{"compound": "AlBN2", "space_group": "P3m1", "method": "HSE06@PBE", "computed band-gap energy [eV]": 5.6}
{"compound": "Rb₂TeCl₄Br₂", "space_group": "I4/mmm, tetragonal", "system": "same cell size and shape as Cs₂TeCl₄Br₂", "method": "HSE06", "avg. NN distance rNN [Å]": 2.873, "average distance from the Rb site to its 12 nearest neighbors [Å]": 3.867}
{"compound": "InNbS3", "space_group": "P21/m", "system": "-0.5% biaxial strain in the (100) plane", "method": "rev-vdW-DF2", "V/N [Å³/atom]": 20}
{"compound": "MgZnLa₂Ge₂", "space_group": "Immm, orthorhombic", "method": "HSE06", "computed band-gap energy [eV]": 0.0}
{"compound": "CoPtNiSi₃", "space_group": "Pmm2, orthorhombic", "system": "-2.4% uniaxial deformation along [100]", "method": "AM05", "electronic density of states near the Fermi level (within about 0.2 eV) [states/eV per atom]": 0.555}
{"compound": "ScCr2AlO6", "space_group": "R3", "method": "LDA+U", "remark": "doubtful", "hole conductivity effective mass (directional harmonic mean) [m0]": 2.945}
{"compound": "Pd3Ni3GeSi5", "space_group": "P4mm", "method": "PBEsol", "bulk modulus K [GPa]": 175}
{"compound": "Ag7Cu3", "space_group": "C2/m", "system": "at 12 GPa", "method": "r²SCAN+D3(BJ)-ATM", "electronic density of states near the Fermi level (within about 0.2 eV) [states/eV per atom]": 0.241}
{"compound": "Mn₄PdAl₅", "space_group": "P4/mmm, tetragonal", "method": "PET-OMat-S (machine-learned potential)", "lowest zone-centre optic mode frequency (negative when imaginary) [1/cm]": 72.01}
{"compound": "Sn₂WMoSe₈", "space_group": "P3m1, trigonal", "system": "same cell size and shape as Sn₂WMoS₈", "method": "r²SCAN+rVV10", "reflectance (589 nm) [%]": 42.12, "RI at 589 nm": 4.176, "k at 589 nm": 1.438, "RI at 193 nm": 1.823, "k at 193 nm": 2.749}
{"compound": "GeMn₃NiO₇", "space_group": "P6₃, hexagonal", "method": "PBE+U", "V/N [Å³/atom]": 11}
{"compound": "V4Ru3Co", "space_group": "P4/mmm", "method": "SevenNet-0 (machine-learned potential)", "V/N [Å³/atom]": 13}
{"compound": "In₄NAs₃", "space_group": "P3m1, trigonal", "system": "+1% uniaxial deformation along [0001]", "method": "LDA", "computed band-gap energy [eV]": 0.0}
{"compound": "3R-calcium digermanide", "method": "HSE06", "computed band-gap energy [eV]": 0.0}
{"compound": "B20 manganese monogermanide", "system": "↑↑ spin arrangement", "method": "r2SCAN", "computed band-gap energy [eV]": 0.0, "measured": "MnGe (P213): band gap 0 eV (a metal, no gap)"}
{"compound": "GeH3Cl", "space_group": "Cmc21", "system": "at 1 GPa", "method": "DD-r²SCANH", "computed smallest valence-to-conduction band gap at the same k-point [eV]": 7.782}
{"compound": "Ba₂SrCu₃As₃", "space_group": "R32, rhombohedral", "system": "R32 configuration, 67% heteroatomic pairs", "method": "HSE06", "remark": "doubtful", "computed band-gap energy [eV]": 0.4}
{"compound": "TiCoNiAl", "space_group": "P4₂22, tetragonal", "method": "HISS", "electronic density of states near the Fermi level (within about 0.4 eV) [states/eV per atom]": 0.508}
{"compound": "CdNb2O6", "space_group": "C2/m", "system": "-3.6% biaxial strain in the (001) plane", "method": "r2SCAN", "a [Å]": 9.635, "length of lattice vector b [Å]": 3.650, "unit-cell edge length c [Å]": 7.226, "crystallographic density Dx [g/cm3]": 5.611, "avg. NN distance rNN [Å]": 1.896, "minimum first-shell distance around Cd [Å]": 2.276, "measured": "unstrained CdNb2O6 (Pbcn): density 5.93 g/cm³ (single crystal, 290 K)"}
{"compound": "Cu2HfZr2S8", "space_group": "C2/m", "method": "PBEsol", "V/N [Å³/atom]": 19}
{"compound": "Ti₃Co₅Al₄", "space_group": "Pmm2, orthorhombic", "method": "PBEsol+DMFT", "largest persistent d-electron local moment in the paramagnet [μ_B]": 0.307, "largest equal-time local magnetic moment of any d shell [μ_B]": 1.673, "ratio of the quasiparticle effective mass to the band mass": 1.467}
{"compound": "K₂PbGe₂Te₄", "space_group": "C2/m, monoclinic", "method": "r2SCAN", "average distance from the K site to its 14 nearest neighbors [Å]": 3.930}
{"compound": "Sc₃AlO₆", "space_group": "R3, rhombohedral", "system": "P = 9 GPa", "method": "CHGNet 0.3.0 (machine-learned potential)", "V/N [Å³/atom]": 11}
{"compound": "barium fluoride", "space_group": "P4/nmm, tetragonal", "system": "-1% uniaxial deformation along [110]", "method": "r2SCAN", "E_strain [meV per atom]": 0.255, "uniaxial stress (+ tensile, − compressive) [GPa]": -0.457}
{"compound": "AuIn2", "space_group": "Fm-3m", "method": "PET-MAD-S 1.6 (machine-learned potential)", "V/N [Å³/atom]": 24, "measured": "volume 22.91 Å³/atom (diffraction)"}
{"compound": "Tl₄CdHgS₄", "space_group": "P2/m, monoclinic", "method": "r2SCAN", "remark": "doubtful", "effective mass of electrons [m0]": 0.35}
{"compound": "Ca₃STe₂", "space_group": "P3̄m1, trigonal", "method": "r2SCAN", "bulk modulus K [GPa]": 46}
{"compound": "In₃Al₂As₂Sb₃", "space_group": "R3m, rhombohedral", "method": "r2SCAN", "a [Å]": 4.384, "unit-cell edge length c [Å]": 54.21, "crystallographic density Dx [g/cm3]": 5.043, "avg. NN distance rNN [Å]": 2.662, "minimum first-shell distance around Sb [Å]": 2.662, "maximum first-shell bond length around antimony [Å]": 2.807}
{"compound": "InGeP", "space_group": "R3m, rhombohedral", "system": "same cell size and shape as NaGeP", "method": "HSE06", "computed band-gap energy [eV]": 0.0}
{"compound": "Ru₃ZnSn₂", "space_group": "P4/mmm, tetragonal", "system": "P = 9 GPa", "method": "SOGGA11", "electronic density of states near the Fermi level (within about 0.2 eV) [states/eV per atom]": 0.721}
{"compound": "C₆H₈Cl₄Hg₂N₂", "space_group": "P1̄, triclinic", "method": "HSE06+D3(BJ)", "formation energy per atom [eV atom⁻¹]": -0.3}
{"compound": "CuInSn", "space_group": "R3m, rhombohedral", "method": "SevenNet-0 (machine-learned potential)", "remark": "without LO-TO splitting", "highest phonon wavenumber at q = 0 (without LO–TO splitting) [1/cm]": 146}